Calculated properties

[DFT-PBEsol] cubic barium tin oxide (Pm-3m): bulk modulus = 123 GPa; vs experiment: bulk modulus = 145.8 GPa (polycrystal, 95% dense, ultrasonic pulse-echo)
[HSE06@PBE] BaCaMg4P4 (P2/m), +3% equibiaxial strain in (100): calculated smallest direct gap = 1.923 eV
[DFT-PBEsol] HfSi2GeO8 (P-1), P = 12 GPa: volume = 8.9 Å³ per atom
[DFT-PBE] TaNbC2 (P-6m2): resistivity times mean free path, ρλ (mean over directions) = 7.225 10⁻¹⁶ Ω m², resistivity times mean free path, ρλ (in the basal plane) = 6.256 10⁻¹⁶ Ω m², resistivity times mean free path, ρλ (along c) = 10.47 10⁻¹⁶ Ω m², Poisson's ratio (Hill average) = 0.317, longitudinal speed of sound in a polycrystal = 6.408 km/s, transverse speed of sound in a polycrystal = 3.315 km/s